| Crystal | Symmetry | Case | Theory | Result | lab value |
|---|---|---|---|---|---|
| LiIrIn$_2$ | #225 | - | rev-vdW-DF2 | elastic modulus C$_{44}$ 66.60 GPa; VRH Poisson's ratio 0.343; speed of sound (longitudinal, polycrystalline) 3.888 km/s; polycrystalline shear wave velocity 1.901 km/s; elastic Debye temperature θ$_D$ 245.3 K | - |
| CaRu$_2$As$_2$ | #139 | - | PET-OMAD-S (machine-learned potential) | elastic modulus C$_{44}$ 44.61 GPa; VRH Poisson's ratio 0.272; speed of sound (longitudinal, polycrystalline) 4.915 km/s; polycrystalline shear wave velocity 2.750 km/s; elastic Debye temperature θ$_D$ 349.5 K | - |
| BInN$_2$ | #122 | - | PET-OMat-S (machine-learned potential) | elastic modulus C$_{44}$ 160.8 GPa; VRH Poisson's ratio 0.266; speed of sound (longitudinal, polycrystalline) 7.506 km/s; polycrystalline shear wave velocity 4.239 km/s; elastic Debye temperature θ$_D$ 655.6 K | - |
| Be (beryllium) | #194 | - | PET-OMAD-S (machine-learned potential) | elastic modulus C$_{44}$ 147.9 GPa; VRH Poisson's ratio 0.092; speed of sound (longitudinal, polycrystalline) 12.47 km/s; polycrystalline shear wave velocity 8.359 km/s; elastic Debye temperature θ$_D$ 1370 K | C44 163 GPa (hcp, 298 K), Poisson's ratio 0.05 (293 K), longitudinal speed of sound 12.8 km/s (293 K), transverse speed of sound 8.88 km/s (polycrystal, 295 K), Debye temperature 1000 K (calorimetric, specific heat) |
| HfCu$_2$In | #225 | - | DFT-PBEsol | elastic modulus C$_{44}$ 81.48 GPa; VRH Poisson's ratio 0.324; speed of sound (longitudinal, polycrystalline) 4.402 km/s; polycrystalline shear wave velocity 2.245 km/s; elastic Debye temperature θ$_D$ 299.3 K | - |
| γ-titanium aluminide | - | - | PET-OMAD-S (machine-learned potential) | elastic modulus C$_{44}$ 109.6 GPa; VRH Poisson's ratio 0.255; speed of sound (longitudinal, polycrystalline) 6.952 km/s; polycrystalline shear wave velocity 3.987 km/s; elastic Debye temperature θ$_D$ 525.7 K | TiAl (γ, P4/mmm): Poisson's ratio 0.238 |
| Rb (rubidium) | #229 | - | DFT-PBEsol | elastic modulus C$_{44}$ 2.02 GPa; VRH Poisson's ratio 0.358 | C44 1.71 GPa (cubic, single crystal, 170 K), Poisson's ratio 0.292 (bcc) |
| SiSe$_2$ (silicon diselenide) | #92 | - | PET-OMAD-S (machine-learned potential) | elastic modulus C$_{44}$ 26.01 GPa; VRH Poisson's ratio 0.153; speed of sound (longitudinal, polycrystalline) 3.103 km/s; polycrystalline shear wave velocity 1.986 km/s; elastic Debye temperature θ$_D$ 221.7 K | - |
| B2 RuGa | - | lattice parameters set to RuAl values | DFT-PBE | elastic modulus C$_{44}$ 121.7 GPa; VRH Poisson's ratio 0.306; speed of sound (longitudinal, polycrystalline) 5.872 km/s; polycrystalline shear wave velocity 3.103 km/s; elastic Debye temperature θ$_D$ 433.2 K | - |
| ZrOs2 | P63/mmc | - | PET-OMAD-S (machine-learned potential) | elastic modulus C$_{44}$ 63.07 GPa; VRH Poisson's ratio 0.368; speed of sound (longitudinal, polycrystalline) 4.790 km/s; polycrystalline shear wave velocity 2.186 km/s; elastic Debye temperature θ$_D$ 288.4 K | Debye temperature 346 K (polycrystal, calorimetric, low-temperature heat capacity) |
| GaAl2P2As | I-4m2 | - | PET-OMAD-S (machine-learned potential) | elastic modulus C$_{44}$ 52.34 GPa; VRH Poisson's ratio 0.275; empirically predicted hardness H$_V$ 6.104 GPa; speed of sound (longitudinal, polycrystalline) 6.173 km/s; polycrystalline shear wave velocity 3.442 km/s; elastic Debye temperature θ$_D$ 412.7 K | - |
| Ta$_2$Mo$_3$ | #166 | - | EAM (force field) | elastic modulus C$_{44}$ 93.62 GPa; VRH Poisson's ratio 0.314; speed of sound (longitudinal, polycrystalline) 5.260 km/s; polycrystalline shear wave velocity 2.739 km/s; elastic Debye temperature θ$_D$ 358.4 K | - |
| LiAu$_2$Al | #225 | - | DFT-PBEsol | elastic modulus C$_{44}$ 66.44 GPa; VRH Poisson's ratio 0.348; speed of sound (longitudinal, polycrystalline) 3.735 km/s; polycrystalline shear wave velocity 1.804 km/s; elastic Debye temperature θ$_D$ 245.3 K | - |
| MgAg$_2$In | #225 | - | DFT-PBEsol | elastic modulus C$_{44}$ 56.44 GPa; VRH Poisson's ratio 0.365 | - |
| HfSiC$_2$ | #156 | - | PET-MAD-S 1.6 (machine-learned potential) | elastic modulus C$_{44}$ 78.68 GPa; VRH Poisson's ratio 0.283; speed of sound (longitudinal, polycrystalline) 6.214 km/s; polycrystalline shear wave velocity 3.421 km/s; elastic Debye temperature θ$_D$ 481.6 K | - |
| wurtzite mercury telluride | #186 | - | DFT (LDA) | elastic modulus C$_{44}$ 11.87 GPa; VRH Poisson's ratio 0.364; speed of sound (longitudinal, polycrystalline) 2.865 km/s; polycrystalline shear wave velocity 1.326 km/s; elastic Debye temperature θ$_D$ 137.8 K | HgTe (F-43m): Poisson's ratio 0.344 (isotropic average of measured elastic constants), longitudinal speed of sound 2.76 km/s (298 K), Debye temperature 141.5 K |
| rock-salt ScBi | Fm-3m | - | DFT-PBE | elastic modulus C$_{44}$ 20.72 GPa; VRH Poisson's ratio 0.276; speed of sound (longitudinal, polycrystalline) 3.615 km/s; polycrystalline shear wave velocity 2.012 km/s; elastic Debye temperature θ$_D$ 221.3 K | - |
| IrPtAg$_2$ | #123 | - | PET-OMat-S (machine-learned potential) | elastic modulus C$_{44}$ 46.43 GPa; VRH Poisson's ratio 0.384; speed of sound (longitudinal, polycrystalline) 3.767 km/s; polycrystalline shear wave velocity 1.634 km/s; elastic Debye temperature θ$_D$ 216.8 K | - |
| ZrPtGe | #216 | - | DFT-PBEsol | elastic modulus C$_{44}$ 78.69 GPa; VRH Poisson's ratio 0.319; speed of sound (longitudinal, polycrystalline) 4.858 km/s; polycrystalline shear wave velocity 2.504 km/s; elastic Debye temperature θ$_D$ 311.6 K | - |
| GaAl$_2$BN$_4$ | #121 | - | PET-OMat-S (machine-learned potential) | elastic modulus C$_{44}$ 194.0 GPa; VRH Poisson's ratio 0.224; empirically predicted hardness H$_V$ 21.95 GPa; speed of sound (longitudinal, polycrystalline) 9.940 km/s; polycrystalline shear wave velocity 5.929 km/s; elastic Debye temperature θ$_D$ 920.5 K | - |
| CdAg$_2$S$_2$ | #164 | - | vdW-DF-C09 | elastic modulus C$_{44}$ 38.73 GPa; VRH Poisson's ratio 0.440 | - |
| NaMgSb | #129 | - | DFT-PBEsol | elastic modulus C$_{44}$ 12.87 GPa; VRH Poisson's ratio 0.263; speed of sound (longitudinal, polycrystalline) 3.818 km/s; polycrystalline shear wave velocity 2.167 km/s; elastic Debye temperature θ$_D$ 239.0 K | - |
| Mg$_3$PbSe$_4$ | #215 | - | DFT-PBEsol | elastic modulus C$_{44}$ 3.78 GPa; VRH Poisson's ratio 0.449; speed of sound (longitudinal, polycrystalline) 3.403 km/s; polycrystalline shear wave velocity 1.034 km/s; elastic Debye temperature θ$_D$ 114.1 K | - |
| cubic perovskite potassium magnesium hydride | - | - | DFT-PBEsol | elastic modulus C$_{44}$ 39.27 GPa; VRH Poisson's ratio 0.150; speed of sound (longitudinal, polycrystalline) 6.838 km/s; polycrystalline shear wave velocity 4.389 km/s; elastic Debye temperature θ$_D$ 618.4 K | - |